Computed values

According to PBE, ScAlSi (Cmcm) has an energy of formation of -0.6 eV/atom. At the HSE06 level, Ge(TeO<sub>3</sub>)<sub>2</sub> (P2<sub>1</sub>/c) shows a volume of 15 Å³/atom. Measurements on it find a volume of 14.81 Å³/atom (293 K, diffraction). According to HSE06+D3, TlSbO<sub>2</sub> (C2/c) has a net moment of 0.0 μB/atom. According to PBE, Ba<sub>2</sub>EuI<sub>4</sub>Br<sub>2</sub> (P-1) has an energy of formation of -1.9 eV/atom. According to HSE06, TlGaO<sub>2</sub> (Ima2) has a calculated band gap of 3.3 eV. At the r²SCAN+U level, MnPd<sub>2</sub>F<sub>6</sub> (P2<sub>1</sub>) shows a net moment of 0.0 μB/atom. At the r2SCAN level, InGaS<sub>2</sub> (P2/m) shows a bulk modulus of 25 GPa. At the PBE level, Na4LiAlO4 (C2/c) shows a density of 2.42 g/cm³, an energy above competing phases of 53 meV/atom and a cohesive energy of 4.02 eV/atom.